First-principles data

At the DFT (LDA) level, CaMo2O8Pb [I-4] shows a volume of 13 Å³ per atom.

According to r2SCAN+rVV10, 2H-CrS2 has a volume of 16 Å³ per atom.

According to HISS, Ag2CdGeS2Te2 [Fmm2] has a volume of 27 Å³ per atom.

At the DFT (r2SCAN) level, CdHg2Te4Zn [Pmm2] shows a volume of 34 Å³ per atom.

At the DFT (r2SCAN) level, Mg3ZnO4 [Cmmm] (+2.4% biaxial strain in the (001) plane) shows a volume of 10 Å³ per atom.

According to DFT (LDA), face-centered cubic Ir (-1.6% biaxial strain in the (111) plane) has a volume of 14 Å³ per atom. In the lab, unstrained Ir (Fm-3m) shows a volume of 14.15 Å³/atom (diffraction).

At the HSE06+D3(BJ) level, HfS4Se2Sn2 [Cm] (+1.2% biaxial strain in the (001) plane) shows a volume of 23 Å³ per atom.

At the DFT (r2SCAN) level, CrRh9Ta2 [P-3m1] shows a volume of 14 Å³ per atom.